Simulation summary

[HSE06@PBE] ordered In0.25Ga0.75Se0.625S0.375 [P3m1], P = 1 GPa: computed bandgap energy = 1.5 eV
[PBE] HfVSe4 [C2/m]: net spin moment = 0.2 μB/atom
[PBE] HfRu2IrO8 [C2/m]: lattice parameter a = 9.274 Å, cell length b = 6.286 Å, unit-cell edge length c = 4.659 Å, density = 8.571 g cm⁻³, average nearest-neighbor distance = 1.987 Å, β (conventional cell) = 90.48 degrees
[PBE] ZrPtS2Se2, 2D slab (remark: doubtful): CBM depth below vacuum = 4.8 eV
[r2SCAN] InGaNAs [I212121]: mean atomic volume = 19 Å³/atom
[PBE] LiCrAsBr [P3m1]: net spin moment = 0.8 μB/atom
[PBE] ordered Sn0.125Ge0.875 [P-43m]: density = 5.119 g cm⁻³, average nearest-neighbor distance = 2.534 Å, lattice parameter a = 5.881 Å, ⟨d⟩ from the Sn site to its 4 NNs = 2.628 Å
[rev-vdW-DF2] TaVO5 [I4mm], at 12 GPa: mean atomic volume = 16 Å³/atom; vs measured: TaVO5 (Pnma) at ambient pressure: volume 16.19 Å³/atom (diffraction)
[PBE0@PBE] Na3As-type trirubidium antimonide, biaxial ε_∥ = -1.2%, (0001) plane: computed direct band gap = 1.476 eV; vs measured: Rb3Sb (cubic, Li3Bi type, Fm-3m): band gap 1.0 eV (p-type)
[RPBE] SrCu2O3 [Cmmm]: mean atomic volume = 14 Å³/atom
[LDA (VWN)] ThNi2 [P6/mmm]: electronic DOS in a window of about ±0.2 eV centered on the Fermi energy = 1.110 states/eV per atom, ⟨v_F⟩ = 2.932 10⁵ m/s
[PET-OMat-S (machine-learned potential)] MnFeNi [P3m1]: heat of formation = 0.0 eV per atom
[PBE] HfNbV2O8 [C2/m], FM state (remark: doubtful): electronic DOS in a window of about ±0.4 eV centered on the Fermi energy = 0.499 states/eV per atom, spin polarization near the Fermi level = 98.42 %
[r2SCAN] ZrCrN2 [P4/mmm]: net spin moment = 0.8 μB/atom
[AM05] anatase titanium(IV) oxide [I41/amd]: computed bandgap energy = 2.1 eV; vs measured: band gap 3.2 eV (anatase, bulk value)
[PBEsol] ordered In0.5Ga0.5P [Cm], biaxial ε_∥ = -0.5%, (001) plane: mean atomic volume = 22 Å³/atom
[PBEsol] ordered PbHf0.5Ti0.5O3 [I4mm], under biaxial strain of +2% in the (100) plane, other dimensions fixed: computed direct band gap = 2.539 eV
[PBEsol] Fe3NiSi [P213], biaxial ε_∥ = +2.4%, (001) plane: computed bandgap energy = 0.0 eV
[PET-OMat-S (machine-learned potential)] AuCuNiSn [Pmm2]: heat of formation = 0.0 eV per atom
[SCAN] Sn2Si4C3Ge3 [Cm], biaxial ε_∥ = +1.2%, (010) plane: computed bandgap energy = 0.0 eV
[PBEsol] Hg6Si2O7 [C2/m], +1% uniaxial strain along [010], other dimensions held: electron band mass = 0.44 m_0
[PET-OMAD-S (machine-learned potential)] molybdenum mononitride (MoN) [P63/mmc], biaxial ε_∥ = -0.8%, (0001) plane (remark: without LO-TO splitting): highest optical phonon frequency at Γ = 626 cm⁻¹
[PBEsol+SOC] A15 Nb3Os, under uniaxial strain of +2% in the [001] direction: electronic DOS in a window of about ±0.2 eV centered on the Fermi energy = 0.707 states/eV per atom
[r2SCAN+rVV10] WMo3Se2Te6 [P3m1], +2.4% biaxial strain in the (0001) plane: energy relative to the unstrained structure = 14.32 meV/atom, ⟨σ_∥⟩ (tension positive) = 3.791 GPa
[PBEsol] CdHg4ZnS6 [Cm]: lowest zone-center optical phonon frequency (negative if imaginary) = 25.79 cm⁻¹
[LDA] AgCuIn4 [I422], under uniaxial strain of +3% in the [001] direction: electronic DOS in a window of about ±0.2 eV centered on the Fermi energy = 0.379 states/eV per atom, energy relative to the unstrained structure = 1.867 meV/atom
[PBE] gallium(III) antimonide (GaSb) [I-4m2]: mean atomic volume = 24 Å³/atom
[revPBE] Ba2PbAs2 [Cmc21], in the Ba2CdAs2 lattice: electronic DOS g(E_F) = 0.084 states/eV per atom
[PBE] half-Heusler ScNiSb [F-43m]: lattice parameter a = 6.119 Å, density = 6.533 g cm⁻³, average nearest-neighbor distance = 2.650 Å; vs measured: a = 6.07 Å (X-ray diffraction)
[PBEsol] AlB2-type lutetium diboride: electronic DOS in a window of about ±0.2 eV centered on the Fermi energy = 0.286 states/eV per atom, ⟨v_F⟩ = 6.970 10⁵ m/s
[MACE-MPA-0+D3(BJ) (machine-learned potential)] Ca2SiO4 [P21/c]: mean atomic volume = 14 Å³/atom; vs measured: volume 12.38 Å³/atom (diffraction)
[PET-OMat-S (machine-learned potential)] LiCo4PBi2 [P4/mmm]: mean atomic volume = 20 Å³/atom